## cubic magnesium stannide, P = 0.5 GPa
DFT (PBEsol) results
V/N: 25.3 Å^3/atom
measured: Mg2Sn (Fm-3m) at ambient pressure: volume = 25.80 Å³/atom (diffraction)

## orthorhombic PbSnSSe (space group No. 25), -4.5% strain applied along the [001] axis
HSE06 hybrid DFT results
remark: doubtful: the step to a band edge, which was taken from another method's bands, may not hold here
computed band gap: 0.39 eV

## GaAl7P8 (space group Pm), +2% uniaxial strain along [010]
r2SCAN meta-GGA results
ε(0): 9.9

## tetragonal HgCuH<sub>2</sub>O<sub>2</sub> (space group No. 115)
DFT (PBE) results
N(E) within ~0.2 eV of E<sub>F</sub>: 0.179 states/eV per atom

## HfZrSeS<sub>3</sub>O<sub>2</sub>, ultrathin sheet, isotropic in-plane strain of -2%
DFT (PBEsol) results
hole conductivity effective mass (directional harmonic mean): 0.300 m₀
strain energy per atom: 7.482 meV/atom
average in-plane stress (tensile positive): -2.910 N/m

## hexagonal ordered Ge<sub>0.5</sub>Sn<sub>0.5</sub>Se<sub>0.5</sub>Te<sub>0.5</sub> (space group No. 187)
DFT-LDA results
remark: without LO-TO splitting
highest-frequency Γ mode without LO–TO splitting: 232 cm^-1

## cubic potassium magnesium hydride (space group No. 221), under biaxial strain of +0.75% in the (001) plane
DFT (PBE) results
softest optical mode frequency at q = 0 (negative if unstable): 179.0 cm^-1

## trigonal SnPd<sub>4</sub>Te<sub>5</sub>Se<sub>5</sub> (space group No. 156)
rev-vdW-DF2 results
V/N: 23.2 Å^3/atom